Simulation summary

strontium yttrium sulfide (SrY$_{2}$S$_{3}$) (P-3m1, no. 164), started as P-3m1 (form 1) / HSEsol / computed band gap 0.00 eV
cadmium zinc oxide (CdZnO$_{2}$) (P3m1, no. 156) / r²SCAN / volume 14.1 Å³/atom
selenium dioxide (SeO$_{2}$) (Pmc2$_{1}$, no. 26), -2% biaxial strain in the (010) plane / HSE06+D3 / onset of strong absorption (10 per μm) 5.682 eV / reflectance at 589 nm 10.05 % / refractive index at 589 nm 1.928 / extinction coefficient at 589 nm 0.000 / refractive index at 193 nm 2.522 / extinction coefficient at 193 nm 0.912 [measured: unstrained SeO2 (P42/mbc): refractive index 1.76 (at 589 nm)]
intermetallic Sc$_{8}$Ru$_{2}$ZnHg (I4/mmm, no. 139) / PBEsol (remark: doubtful) / magnetic moment 0.10 μB/atom
InAu$_{2}$SeS$_{2}$ (Cc, no. 9) / vdW-DF-cx / computed band gap 0.00 eV
hafnium zirconium nitride (HfZrN$_{2}$) (C2/m, no. 12), -0.5% biaxial strain in the (001) plane / PBEsol / volume 11.5 Å³/atom
Cr$_{2}$GeN (P6$_{3}$/mmc, no. 194) / MACE-MPA-0 (machine-learned potential) (remark: without LO-TO splitting) / highest zone-center phonon 398 cm-1
SnSSe (Pm, no. 6) / MS2 / computed smallest direct gap 1.132 eV
Ru$_{2}$LaCP (Cmcm, no. 63) / SevenNet-0 (machine-learned potential) / bulk modulus 169 GPa
GaIn$_{4}$As$_{3}$Sb$_{2}$ (Imm2, no. 44) / r²SCAN / longest distance from As to its first shell of neighbours 2.924 Å
silver potassium indium oxide (AgKIn$_{2}$O$_{2}$) (Cm, no. 8) / PBEsol / formation energy -0.91 eV/atom
intermetallic NbW$_{5}$Mo$_{2}$ (P4/mmm, no. 123) / PET-OMat-S (machine-learned potential) / shear modulus (Hill average) 118.3 GPa / Young's modulus (Hill average) 309.5 GPa / highest zone-centre vibration of the computed cell 266.4 cm⁻¹ / energy relative to the I4/mmm order -1.111 meV/atom / Poisson's ratio (Hill average) 0.308 / longitudinal speed of sound in a polycrystal 5.269 km/s
Fe5CoNi (R3m), +4.5% biaxial strain in the (10-10) plane, other dimensions held / MACE-MPA-0 (machine-learned potential) / energy relative to the unstrained cell 41.45 meV/atom / mean in-plane stress, positive in tension 12.44 GPa
intermetallic Pt$_{2}$NiCo$_{3}$ (C2/m, no. 12) / r²SCAN / volume 12.5 Å³/atom
Sc$_{2}$Na$_{2}$SbCl$_{5}$ (I4/mmm, no. 139), at 1 GPa / r2SCAN+D3(BJ) (remark: doubtful: the gap is so narrow that the bands may be crossed or inverted) / computed smallest direct gap 0.099 eV
hafnium platinum vanadium sulfide (HfPtVS$_{6}$) (P312, no. 149) / vdW-DF-C09 / magnetic moment 0.11 μB/atom
sulfur (S) (P3$_{2}$21, no. 154) / PBEsol+SOC / volume 24.8 Å³/atom [measured: S (Fddd): volume 25.52 Å³/atom (diffraction)]
potassium germanide (KGe$_{6}$) (Cmcm, no. 63) / r²SCAN / density of states within about 0.4 eV of the Fermi level 0.292 states/eV per atom
pyrite platinum pernitride / r²SCAN / volume 9.3 Å³/atom
FeSrSb$_{2}$O$_{6}$ (R3, no. 146), on the lattice of CaFeSb2O6 / HSE06 / magnetic moment 0.40 μB/atom
Mg$_{4}$CsSbAs$_{2}$ (P4/mmm, no. 123), +1% biaxial strain in the (100) plane / r²SCAN / computed band gap 1.37 eV
intermetallic NbWCo$_{10}$ (P312, no. 149), at 4.5 GPa / r²SCAN / volume 11.4 Å³/atom
magnesium phosphide (Mg$_{3}$P$_{2}$) (C2/m, no. 12), -2.4% biaxial strain in the (001) plane / mBEEF / volume 19.0 Å³/atom [measured: unstrained Mg3P2 (Pn-3m): volume 20.75 Å³/atom (diffraction)]
GaIn$_{2}$P$_{2}$As (I4mm, no. 107) / WC / density of states within about 0.2 eV of the Fermi level 0.530 states/eV per atom